Crystal; Space group; Method; V/N [Å^3/atom]; measured
OsRuB4; Pmm2; PET-OMat-S (machine-learned potential); 9.2; -
La2LuO6Y; No. 6; PBEsol; 14.4; -
rock-salt OZn; No. 225; LDA; 9.4; OZn (P63mc): volume 11.90 Å³/atom (293 K, diffraction)
INa; No. 225; PET-OMat-S (machine-learned potential); 34.9; volume 33.90 Å³/atom (diffraction)